DFT results

Task: estimate the PET-OMAD-S (machine-learned potential) result for BiTaSc$_{2}$N$_{4}$ (P-6m2, no. 187) (+1.5% [1-100] uniaxial strain).
Answer: E$_{strain}$ 2.871 meV per atom and uniaxial normal stress (compression negative) 4.966 GPa

Task: estimate the rev-vdW-DF2 result for GeBi$_{2}$Sb$_{2}$Te$_{7}$ (P3m1, no. 156) ((0001) biaxial strain, ε = -3%).
Answer: conduction-band effective mass 0.16 m0

Task: estimate the r²SCAN result for delta-hafnium(III) nitride.
Answer: E$_{form}$ -2.0 eV per atom
When it is measured, the formation enthalpy is -373.6 kJ/mol (298 K, Kubaschewski thermochemical tables).

Task: estimate the PBEsol result for Sc$_{3}$Y$_{2}$N$_{5}$ (C2/m, no. 12) (-3% [100] uniaxial strain).
Answer: V/N 12 Å3/atom

Q: What does AM05 give for ScCdInO4 (R3m) (remark: doubtful)?
A: The directionally averaged hole effective mass (harmonic mean) is 2.325 m0.

Q: What does r²SCAN give for TiNbSr$_{2}$O$_{6}$ (P4/mmm, no. 123)?
A: The density of states N(E) averaged over approximately E$_{F}$ ± 0.2 eV is 0.219 states/eV per atom.

Q: What does SevenNet-0 (machine-learned potential) give for SbB2N3 (Cmcm) (remark: doubtful: it includes the strain energy of another functional's geometry)?
A: The E$_{form}$ is -0.4 eV per atom.

Task: estimate the r²SCAN result for ordered Ga$_{0.25}$In$_{0.75}$N (Pm, no. 6).
Answer: directionally averaged hole effective mass (harmonic mean) 0.141 m0

Task: estimate the PBE+D3(BJ) result for ZrZnI$_{6}$ (R3, no. 146) ([11-20]–[1-100] shear strain: +3%).
Answer: conduction-band effective mass 0.65 m0

Task: estimate the MACE-MPA-0+D3(BJ) (machine-learned potential) result for HfTi3O8 (C222) (+4.5% biaxial strain in the (010) plane).
Answer: E$_{strain}$ 40.61 meV per atom and ⟨σ$_{∥}$⟩ (tension positive) 11.57 GPa

Q: What does AM05 give for NiPd$_{3}$FeMn$_{3}$ (Imm2, no. 44) (remark: not the ground state)?
A: The density of states N(E) averaged over approximately E$_{F}$ ± 0.2 eV is 0.836 states/eV per atom, the DOS spin polarization near E$_{F}$ is -61.77 % and the max. atomic spin moment m$_{s}$ is 3.663 μB.

Task: estimate the PBE result for frohbergite (iron ditelluride) (remark: without LO-TO splitting).
Answer: highest Γ-point phonon frequency 262 cm-1

Q: What does PBE give for ZrO$_{2}$ (zirconium(IV) oxide) (P4$_{2}$/nmc, no. 137) (remark: doubtful)?
A: The directionally averaged hole effective mass (harmonic mean) is 1.486 m0.

Task: estimate the PET-OMAD-S+D3(BJ) (machine-learned potential) result for AlGa$_{5}$P$_{2}$As$_{4}$ (R3, no. 146) (at 4 GPa).
Answer: V/N 20 Å3/atom

Q: What does PBE+D3(BJ) give for ReWSSe$_{3}$ (P3m1, no. 156)?
A: The V/N is 19 Å3/atom.

Q: What does PBEsol give for Al$_{7}$NiPt$_{2}$Ru$_{4}$ (P4mm, no. 99) (+2.4% [110] uniaxial strain)?
A: The calculated energy band gap is 0.0 eV.

Q: What does PET-MAD-S 1.6 (machine-learned potential) give for KScO2 (R-3m) (remark: without LO-TO splitting)?
A: The highest Γ-point phonon frequency is 517 cm-1.

Task: estimate the PBEsol result for an ultrathin sheet of NbTaS$_{2}$Te$_{2}$ (remark: doubtful).
Answer: work function 4.9 eV

Q: What does MACE-MPA-0 (machine-learned potential) give for TbZn2Ga (Fm-3m)?
A: The lowest zone-center optical phonon frequency (negative if imaginary) is 127.6 cm-1.

Task: estimate the HSE06@PBE result for wurtzite aluminium antimonide (P6$_{3}$mc, no. 186) (+2.4% biaxial strain in (0001), no Poisson relaxation).
Answer: calculated smallest direct gap 1.252 eV
Measurements on unstrained AlSb (F-43m) find a smallest direct gap of 2.3 eV.

Task: estimate the PET-OMat-S (machine-learned potential) result for Sn$_{2}$Fe$_{2}$Ho (I4/mmm, no. 139).
Answer: V/N 20 Å3/atom

Task: estimate the PBE+D3(BJ) result for HfTe$_{2}$ (hafnium(IV) telluride) (P-3m1, no. 164) (at 2 GPa).
Answer: unit-cell parameter a 3.819 Å, length of lattice vector c 6.412 Å, crystallographic density D$_{x}$ 8.891 g cm⁻³, mean nearest-neighbor separation 2.850 Å, shortest Hf–neighbor distance in the first coordination shell 2.850 Å and maximum distance from Hf to its first-shell neighbors 2.850 Å
In the lab, HfTe2 (hexagonal, P-3m1) at ambient pressure shows a = 3.95, c = 6.66 Å.

Task: estimate the PBEsol result for Sr$_{6}$GeN$_{2}$S (P4/mmm, no. 123).
Answer: E$_{form}$ -0.9 eV per atom

Task: estimate the PET-OMat-S (machine-learned potential) result for AgNaSe (Pnma).
Answer: incompressibility 40 GPa